First-principles data

Within r2SCAN meta-GGA, Ta3O7F in Cmm2, orthorhombic is found to have a volume per atom of 12.1 Å3/atom.

Within HSEsol, Ca3PbSe4 in Pmmm, orthorhombic is found to have a net magnetization of 0.00 μB per atom.

MnAu4 in I4/m, tetragonal was studied in r2SCAN meta-GGA, where its density equals 16.42 g cm⁻³, its formation energy ΔE_cp relative to the most competing phases equals -14 meV/atom, its energy of cohesion equals 3.56 eV/atom and its DOS at the Fermi level equals 0.29 per eV per atom. Measurements on it find a density of 16.7 g/cm³ (ordered tetragonal).

Within r²SCAN+U, TiV2O7 in Pa-3, cubic is found to have a bulk modulus K of 68 GPa.

Within r2SCAN meta-GGA, Cu2SiTe3 in Cc, monoclinic (temperature: 600, carriers: electrons, doping: 19) is found to have a calculated band gap with SOC of 0.39 eV.

The (0001) surface of SrZn2Sb2 in P-3m1 was studied in r2SCAN meta-GGA, where its ionization energy equals 4.67 eV.

Y2InSe in Cmcm, orthorhombic was studied in DFT (PBEsol), where its room-temperature resistivity equals 45.0 uOhm cm.

lithium chromium diphosphate in C2, monoclinic (temperature: 300) was studied in Boltzmann equation in the hybrid HSE06, where its phonon ⟨Γ/ω⟩ at 300 K (HSE06, BTE) equals 5.03 % and its off-diagonal fraction κ_OD/κ_L at 300 K from phonon Boltzmann transport at the HSE06 level equals 12.12 %.

Ag4SbSe5 in I4/m was studied in r2SCAN meta-GGA, where its volume per atom equals 21.7 Å3/atom.

HfSi2O6 in C2/c, monoclinic was studied in DFT (PBEsol), where its density equals 4.79 g cm⁻³ and its formation energy ΔE_cp relative to the most competing phases equals 52 meV/atom.

PmS2 in P2_1/c, monoclinic was studied in HSE06 hybrid DFT (remark: 4f levels left out), where its calculated band gap equals 1.06 eV.

C15 LaRh2 in Fd-3m was studied in r2SCAN meta-GGA, where its electrical resistivity due to phonon scattering at 300 K in the direction of highest conductivity (r²SCAN plus any spin-orbit coupling correction) equals 27.37 uOhm cm.

Within r²SCAN+rVV10 with independent particles and HSE06's gap, Cu2ZnIn2S5 in Cm, monoclinic is found to have a polarization anisotropy of the absorption onset of 0.28 eV, an ε_∞ (IPA) of 6.94, a maximum theoretical power conversion efficiency (PCE) of a solar absorber layer 500 nm thick of 29.8 % and an α(589 nm) of 6.31 per μm.

Within r2SCAN meta-GGA, AuIn2 in Fm-3m, cubic is found to have a volume per atom of 23.6 Å3/atom. In the lab, it shows a volume of 22.91 Å³/atom (diffraction).

Within r²SCAN+rVV10, rocksalt yttrium monobismuthide is found to have an enthalpy of formation of -1.14 eV/atom. Experiment gives it a formation enthalpy of -44 kcal/mol (NaCl type).

Within r2SCAN meta-GGA, the (1 1 0) surface of Al2HfO5 in Cmcm, orthorhombic is found to have a specific surface energy of 1.30 J m-2.